{"compound": "rock-salt ThN", "space_group": "Fm-3m", "method": "r2SCAN meta-GGA", "E_form [eV per atom]": -1.7, "observed": "formation enthalpy = -391.2 kJ/mol, or -2.027 eV/atom (298.15 K, National Bureau of Standards selected value)"}
{"compound": "lithium manganese titanium oxide Li5Mn3Ti2O10", "space_group": "P-1", "method": "r2SCAN+U", "E_form [eV per atom]": -2.5}
{"compound": "copper magnesium oxide CuMg3O4", "space_group": "I4/mmm", "method": "r2SCAN meta-GGA", "E_form [eV per atom]": -2.4}
{"compound": "Heusler Co2NbAl", "space_group": "Fm-3m", "method": "r2SCAN meta-GGA", "E_form [eV per atom]": -0.5}
{"compound": "Th2NiC", "space_group": "Cmcm", "method": "r2SCAN meta-GGA", "E_form [eV per atom]": -0.4}
{"compound": "C14H9N2Cl", "space_group": "P21", "method": "r2SCAN+D4", "E_form [eV per atom]": 0.0}
{"compound": "A15 Mo3Ir", "method": "r2SCAN meta-GGA", "E_form [eV per atom]": -0.1}
{"compound": "iron beryllium boride FeBeB", "space_group": "Cmcm", "method": "r2SCAN meta-GGA", "E_form [eV per atom]": -0.2}